Simulation summary

According to LDA, Fe3Co4Ga2 in P-3m1 has a net magnetic moment of 1.36 μB per atom. According to MACE-MPA-0 (machine-learned potential), TiNi2Si6 in P-3m1 has a lowest optical phonon at the zone centre (negative if imaginary) of 92.82 cm⁻¹. According to HLE17, K2H2Te in C2/c has a mean electron effective mass of 0.63 electron masses. According to PBEsol, Ba2BiTaO6 in C2/m (+1% uniaxial strain along [100]) has a lattice constant a of 10.49 Å, a lattice constant b of 6.000 Å, a lattice constant c of 6.101 Å, a density of 8.097 g/cm³, a mean distance to the nearest neighbour of 2.161 Å and a shortest distance from O to its first shell of neighbours of 1.996 Å. At the HSE06 level, LiZrPdIn in P-43m shows a calculated band gap of 0.00 eV. At the PET-MAD-S 1.6 (machine-learned potential) level, Ti6CuP2 in P-62m shows a volume of 14.9 Å³ per atom. According to r²SCAN, BaTa3O8 in C2/m has a density of 6.389 g/cm³, a mean distance to the nearest neighbour of 1.943 Å, a lattice constant a of 9.039 Å, a lattice constant b of 6.097 Å, a lattice constant c of 7.625 Å and a β of the conventional cell of 91.27 °. According to PBEsol, wolframite-type GaTaO4 (biaxially strained by +2% in the (001) plane) has a volume of 10.9 Å³ per atom. At the HSE06 level, AgAlGeS4 in I-4 (+2% uniaxial strain along [001]) shows a calculated band gap of 3.25 eV. At the PET-MAD-S 1.6 (machine-learned potential) level, Ba4SbTe2I in I4/mmm shows a shear modulus (Hill average) of 16.27 GPa, a Young's modulus (Hill average) of 40.57 GPa, an elastic constant C11 of 69.43 GPa, an elastic constant C12 of 7.89 GPa, an elastic constant C13 of 7.75 GPa and an elastic constant C33 of 55.85 GPa. At the PBEsol level, Ag3TlHfS4 in P-43m shows a formation energy of -0.59 eV per atom. At the BEEF-vdW level, AuPbTeF in P4/nmm shows a shear modulus (Hill average) of 16.81 GPa, a Young's modulus (Hill average) of 45.28 GPa, an elastic constant C11 of 81.49 GPa, an elastic constant C12 of 36.46 GPa and an elastic constant C13 of 39.54 GPa. At the LC-ωPBE level, NaCl-type SnS (under 1.5 GPa pressure) shows a volume of 23.1 Å³ per atom. Experimentally, SnS (Fm-3m) at ambient pressure has a volume of 24.39 Å³/atom (diffraction). According to PET-OMat-S (machine-learned potential), Ti7Ru in I4/mmm has a volume of 16.5 Å³ per atom. At the EAM (force field) level, B2 TiCo shows a longitudinal speed of sound in a polycrystal of 5.199 km/s, a transverse speed of sound in a polycrystal of 2.190 km/s and an elastic Debye temperature of 304.6 K. When it is measured, the Debye temperature is 400 K (from elastic constants, quoted from Siethoff). According to rev-vdW-DF2, W2Mo2S2Te5Se in Cm (biaxially strained by -1.5% in the (001) plane) has a mean electron effective mass of 0.55 electron masses. According to PBEsol+DMFT, FeGeO2 in P4/nmm (on the lattice of SnGeO2) has a largest lasting moment of a d shell in the paramagnet of 3.818 μB and a largest instantaneous moment of a d shell of 3.850 μB. According to AM05, SrAg4 in I4/mmm (biaxially strained by +0.8% in the (100) plane) has a volume of 22.7 Å³ per atom. At the MS-PBEl level, Ba2MgS2Br2 in I4/mmm shows a volume of 30.3 Å³ per atom. At the optB88-vdW level, CaCuO2 in Pmmn (remark: doubtful: it relaxed to a cell whose proportions differ from the given one's by over 8%) shows a density of states within about 0.2 eV of the Fermi level of 1.254 states/eV per atom and a largest spin moment on one atom of 0.004 μB. Experimentally, CaCuO2 (P4/mmm) has an ordered moment of 0.51 μB (for Cu). According to PBEsol, CdHg2ZnTe4 in R3m has a lowest optical phonon at the zone centre (negative if imaginary) of 18.99 cm⁻¹. According to PBEsol, KYS2 in R-3m has a density of 3.186 g/cm³, a mean distance to the nearest neighbour of 2.841 Å, a lattice constant a of 3.995 Å, a lattice constant c of 21.74 Å and a mean distance from the Y site to its 6 nearest neighbours of 2.738 Å. As measured, KYS2 (R-3m) has a = 4.022, c = 21.85 Å (α-NaFeO2 type). According to AM05, CaZn2O3 in I-4m2 has a formation energy of -1.79 eV per atom. According to vdW-DF-C09, Ag7Pb in Fm-3m has a lowest optical phonon at the zone centre (negative if imaginary) of 57.71 cm⁻¹. According to HSE06+D3, C6H11Cl3O2 in P2_1/c (under 4 GPa pressure) has a longest distance from O to its first shell of neighbours of 0.995 Å and a change in volume of -17.07 %. According to r²SCAN+D3(BJ), Rb2UO4 in I4/mmm has a volume of 18.7 Å³ per atom. According to PBEsol, Pb5ZnS2Te4 in Cm has a volume of 31.6 Å³ per atom. At the PET-OMAD-S (machine-learned potential) level, Mg2CdHg2Te5 in C222 shows a formation energy of -0.45 eV per atom. According to rVV10, CH3N3O2S in P-1 has a formation energy of -0.20 eV per atom. According to PBEsol, SrCaNI in P-3m1 (P3m1 ordering, 50% unlike pairs) has a formation energy of -1.29 eV per atom. At the r²SCAN+D4 level, C4H6O2 in P2_1/c (under 3 GPa pressure) (remark: doubtful) shows a mean electron effective mass of 7.95 electron masses. At the rMGGAC level, NaGeBiTe3 in P3m1 (uniaxial strain ε = -1% along [0001]) shows a mean electron effective mass of 0.26 electron masses.